Calculated properties

Task: estimate the HISS result for Zn substituting for Ga (7-fold site) in Ca3Ni3Ga8 (P-1) (1 in 16).
Answer: near-Fermi-level density of states (DOS, window half-width ≈ 0.4 eV) 0.241 states/eV per atom

Q: What does PBEsol+D3 give for a Si dopant on a N site in monoclinic H<sub>6</sub>NC<sub>2</sub>OCl (P2<sub>1</sub>/m) (sublattice concentration 1/4) (remark: doubtful: it includes the strain energy of another functional's geometry)?
A: The substitution energy is 3.84 eV.

Task: estimate the r2SCAN+D3(BJ) result for a sheet of hexagonal NiO<sub>2</sub> (P6<sub>3</sub>mc) (4-layer slab).
Answer: electron affinity (EA) 7.09 eV

Task: estimate the DFT (r2SCAN) result for the (010) surface of NbCoP (Pnma) (5.4 Å film).
Answer: vacuum work function 4.42 eV

Q: What does hybrid DFT (HSE06) give for the tetragonal Fe<sub>3</sub>Co<sub>3</sub>Pt<sub>2</sub>Ni<sub>2</sub>(110) surface (P4mm) (3.9 Å thick layer) (remark: doubtful)?
A: The vacuum work function is 4.83 eV.

Q: What does hybrid DFT (HSE06) give for the (010) surface of Sr2Cu (C2/m) (6.4 Å film) (remark: doubtful)?
A: The vacuum work function is 2.81 eV.

Q: What does DFT-PBEsol give for tetragonal Mg<sub>4</sub>NiCu (P4/mcc) (remark: without LO-TO splitting)?
A: The highest optical phonon frequency at Γ is 291 cm-1.

Q: What does WC give for a K dopant on a Sr site (12-fold site) in monoclinic Sr<sub>3</sub>Pt<sub>4</sub>Ge<sub>2</sub> (C2/m) (sublattice concentration 1/9) (remark: doubtful: it includes the strain energy of another functional's geometry)?
A: The substitution energy is 1.99 eV.

Q: What does DFT (LDA) give for a Se dopant on a Te site in stannite Cu<sub>2</sub>CdSiTe<sub>4</sub> (sublattice concentration 1/16)?
A: The calculated width of the largest electronic gap close to E<sub>F</sub> is 0.281 eV and the calculated E<sub>LUMO</sub> − E<sub>HOMO</sub> is 0.281 eV.

Task: estimate the DFT (r2SCAN) result for the orthorhombic Sn<sub>2</sub>Se<sub>3</sub>(001) surface (Pnma) (21.4 Å thick layer).
Answer: electron affinity (EA) 4.70 eV

Q: What does HSE06+D3(BJ) give for a neutral As vacancy (site 4 of 4) in triclinic As<sub>2</sub>OS<sub>2</sub> (P1) (30-atom cell, chemical potentials of the pure elements) (remark: doubtful: it includes the strain energy of another functional's geometry)?
A: The energy of formation is 1.75 eV.

Task: estimate the DFT (r2SCAN) result for the (001) surface of Nb2B3 (Cmcm) (4.7 Å film) (remark: doubtful).
Answer: near-Fermi-level density of states (DOS, window half-width ≈ 0.2 eV) 0.406 states/eV per atom

Q: What does DFT (r2SCAN) give for a neutral O vacancy (site 3 of 3) in orthorhombic BaCaHf<sub>2</sub>O<sub>6</sub> (Imm2) (30-atom cell, chemical potentials of the pure elements)?
A: The energy of formation is 7.02 eV.

Q: What does DFT (r2SCAN) give for a neutral Hf vacancy (site 2 of 2) in tetragonal MgHf<sub>4</sub>Zr<sub>5</sub> (P4/mmm) (40 atoms/cell)?
A: The near-Fermi-level density of states (DOS, window half-width ≈ 0.4 eV) is 1.178 states/eV per atom.

Q: What does WC give for a neutral F vacancy in hexagonal LiF<sub>2</sub>H (P6<sub>3</sub>/mmc) (32-atom cell, chemical potentials of the pure elements) (remark: doubtful: it includes the strain energy of another functional's geometry)?
A: The energy of formation is 6.45 eV.

Task: estimate the DFT (LDA) result for the (110) surface of NbMnCoGa (F-43m) (8.3 Å film).
Answer: magnetization M 0.43 Bohr magnetons per atom

Q: What does DFT-PBEsol give for the (110) surface of Ni2CuAl (Pmmm) (4.1 Å film)?
A: The vacuum work function is 4.78 eV.

Task: estimate the DFT-PBEsol result for a Ga dopant on a Cr site in monoclinic Cu<sub>2</sub>CoCrO<sub>4</sub> (C2/m) (sublattice concentration 1/4).
Answer: substitution energy 0.49 eV

Task: estimate the DFT-PBEsol result for the (100) surface of TiCoGe2 (P4/nmm) (3.7 Å film).
Answer: calculated energy gap 0.00 eV

Task: estimate the hybrid DFT (HSE06) result for the monoclinic BaSrPtO<sub>3</sub>(100) surface (C2/m) (12.9 Å thick layer).
Answer: electron affinity (EA) 0.85 eV

Task: estimate the DFT-PBEsol result for a neutral Ta vacancy (site 1 of 2) in ZrTa3C4 (Pmmm) (32-atom cell) (remark: doubtful).
Answer: near-Fermi-level density of states (DOS, window half-width ≈ 0.4 eV) 0.262 states/eV per atom

Q: What does DFT-PBEsol give for LaPt4Zn2Al (R-3m)?
A: The mean atomic volume is 17.1 Å3/atom.

Task: estimate the DFT-PBEsol result for rhombohedral MnFe (R-3m).
Answer: a-axis length 2.425 Å, c lattice constant 11.91 Å, crystal density 9.102 g/cc, average nearest-neighbor distance 2.425 Å and shortest interatomic distance d<sub>min</sub> 2.425 Å

Task: estimate the WC result for Ca2Bi2O4IBr (Pm).
Answer: calculated energy gap 2.98 eV

Task: estimate the r2SCAN+SOC result for the tetragonal Pt<sub>3</sub>Cu<sub>4</sub>(100) surface (I4/mmm) (6.8 Å thick layer).
Answer: vacuum work function 4.72 eV

Task: estimate the DFT-PBEsol result for a neutral Ti-on-Mn antisite in orthorhombic TiMnO<sub>4</sub> (Cccm) (36-atom cell, chemical potentials of the pure elements).
Answer: energy of formation -4.02 eV

Q: What does hybrid DFT (HSE06) give for a La dopant on a Hf site in rhombohedral HfNb<sub>3</sub>O<sub>6</sub> (R-3) (sublattice concentration 1/4)?
A: The calculated width of the largest electronic gap close to E<sub>F</sub> is 1.245 eV, the calculated E<sub>LUMO</sub> − E<sub>HOMO</sub> is 0.774 eV, the total spin magnetic moment of the cell is 1 μB and the largest on-site spin moment is 0.171 μB.

Q: What does DFT-PBEsol give for rhombohedral Pt<sub>2</sub>NiGe<sub>4</sub> (R-3m)?
A: The incompressibility is 143 GPa.

In experiments on ScSe (Fm-3m), the volume is 20.09 Å³/atom (diffraction).
Q: What does DFT (r2SCAN) give for NaCl-type ScSe?
A: The mean atomic volume is 20.4 Å3/atom.

Task: estimate the hybrid DFT (HSE06) result for the tetragonal Hf<sub>2</sub>CN(110) surface (P4/nmm) (9.1 Å thick layer) (remark: doubtful).
Answer: vacuum work function 2.67 eV

Q: What does DFT-PBEsol give for trigonal Sc<sub>2</sub>Au<sub>3</sub>In (P-3m1)?
A: The near-Fermi-level density of states (DOS, window half-width ≈ 0.4 eV) is 0.512 states/eV per atom, the Hill shear modulus is 31.47 GPa, the Young's modulus (Voigt–Reuss–Hill average) is 86.44 GPa, the second-order elastic constant C<sub>11</sub> is 179.7 GPa, the second-order elastic constant C<sub>12</sub> is 96.98 GPa and the second-order elastic constant C<sub>13</sub> is 74.55 GPa.

Task: estimate the DFT (LDA) result for a Ga dopant on a Sb site in cubic Ti<sub>3</sub>Sb (Pm-3n) (dopant: Ga, 25%).
Answer: near-Fermi-level density of states (DOS, window half-width ≈ 0.4 eV) 1.515 states/eV per atom